DFT results

- Ag$_{2}$Ga$_{2}$STe$_{3}$ in Pm, P1 chemical order, 50% hetero-pairs: PET-OMAD-S (machine-learned potential) volume 28.1 Å³/atom
- Sc$_{4}$Sb$_{3}$Se in Cmmm, (001) in-plane biaxial strain of +1%: vdW-DF3-opt2 volume 24.0 Å³/atom
- Hf$_{4}$Si$_{2}$AsS in P-6m2: r2SCAN meta-GGA volume 18.9 Å³/atom
- CuAl$_{3}$P$_{2}$Te$_{2}$ in P-4m2: MACE-MPA-0 (machine-learned potential) volume 24.2 Å³/atom
- Ti$_{2}$Al$_{2}$WRu$_{3}$ in P4mm: GGA-PBEsol volume 14.1 Å³/atom
- Ir$_{4}$Au$_{5}$Ni in P4/mmm: GGA-PBEsol volume 15.1 Å³/atom
- MgSc2GeN4 in I-42m, -1% uniaxial strain along [100]: MACE-MPA-0 (machine-learned potential) volume 13.5 Å³/atom
- C5FeO5 in C2/c, -2.4% biaxial strain in the (100) plane: r²SCAN+rVV10 volume 14.3 Å³/atom; vs experimental value: unstrained C5FeO5 (C2/c): volume = 16.01 Å³/atom (diffraction)
- SrTiO3 in R3c: rigid-ion Morse (force field) (remark: doubtful) volume 12.1 Å³/atom; vs experimental value: SrTiO3 (Pm-3m): volume = 11.91 Å³/atom (diffraction)
- Ba$_{4}$AgAuO$_{6}$ in Cmcm, at p = 5 GPa: r2SCAN meta-GGA volume 17.3 Å³/atom; vs experimental value: Ba4AgAuO6 (Cmcm) at ambient pressure: volume = 18.22 Å³/atom (diffraction)
- ZnS in P6$_{3}$mc, at p = 10 GPa: MACE-MPA-0 (machine-learned potential) volume 18.2 Å³/atom; vs experimental value: ZnS (16-layer polytype, P63mc) at ambient pressure: volume = 19.78 Å³/atom (diffraction)
- Fe3Co3Pt2 in Pmm2: MACE-MPA-0 (machine-learned potential) volume 12.7 Å³/atom
- La$_{4}$ZnCdAs$_{8}$ in I-42m: r2SCAN meta-GGA volume 24.7 Å³/atom
- Rh2O3(II)-type Ga$_{2}$O$_{3}$: r2SCAN meta-GGA volume 9.5 Å³/atom; vs experimental value: Ga2O3 (C2/m): volume = 10.44 Å³/atom (273 K, diffraction)
- FePdNi6 in P-6m2: r2SCAN meta-GGA volume 11.3 Å³/atom
- Hf$_{7}$AlC$_{2}$N$_{2}$ in Pmm2: BEEF-vdW volume 15.5 Å³/atom